Simulation summary

| crystal | symmetry | system | theory | remark | result | experimental value |
|---|---|---|---|---|---|---|
| half-Heusler PdScSb | - | - | r2SCAN+SOC | - | computed direct band gap 1.265 eV | - |
| 2H β-gallium monoselenide | - | - | evGW@r2SCAN | - | computed direct band gap 2.455 eV | smallest direct gap = 1.97 eV (powder, diffuse reflectance) |
| ZrHfCa2SbP3 | Pm | (001) in-plane biaxial strain of -1% | GGA-PBEsol | - | density of electronic states g(E) within roughly 0.2 eV on either side of the Fermi level 0.204 states/eV per atom; ΔE vs. the undeformed cell 1.780 meV/atom; half-trace of the in-plane stress tensor (compression negative) -1.279 GPa | - |
| zinc orthosilicate-III | Pnma | (010) in-plane biaxial strain of +0.5% | r2SCAN+D3(BJ)-ATM | - | computed VBM–CBM gap 3.37 eV | unstrained Zn2SiO4 (willemite, R-3): band gap = 5.4 eV |
| L12 AgPt3 | Pm-3m | - | vdW-DF3-opt2 | doubtful | density of electronic states g(E) within roughly 0.2 eV on either side of the Fermi level 0.936 states/eV per atom | - |
| wurtzite beryllium monosulfide | - | at a pressure of 4.5 GPa | HSEsol | without LO-TO splitting | highest Γ-point phonon frequency 656 cm-1 | - |
| Cd3PBrI2 | Pm | under uniaxial strain of -0.75% in the [010] direction | GGA-PBEsol | - | ΔE vs. the undeformed cell 0.213 meV/atom; σ (uniaxial, tension positive) -0.264 GPa | - |
| Ga3PAsSb | Cm | - | GGA-PBEsol | - | VRH shear modulus G 38.85 GPa; Young's modulus (Voigt–Reuss–Hill average) 97.17 GPa; ν (Hill average) 0.251; empirical-model Hv 5.867 GPa; v_L (polycrystal) 4.781 km s⁻¹; aggregate shear-wave velocity V_S 2.759 km s⁻¹ | - |
| HfN2O6F2 | P-3m1 | - | r2SCAN+D3(BJ) | doubtful: two programs disagree under rVV10; without LO-TO splitting | highest Γ-point phonon frequency 1137 cm-1 | - |
| GeSe (germanium(II) selenide) | Pnma | at the lattice parameters of SnSe | evGW@r2SCAN | - | computed VBM–CBM gap 1.79 eV | unstrained GeSe (orthorhombic, Pnma): band gap = 1.14 eV (single crystal) |
| B3P2N | P3m1 | - | HSE | doubtful: it includes the strain energy of another functional's geometry | ΔH_f -0.35 eV/atom | - |
| In2NP | P3m1 | (0001) in-plane biaxial strain of -1.5% | GGA-PBEsol | - | computed VBM–CBM gap 0.00 eV | - |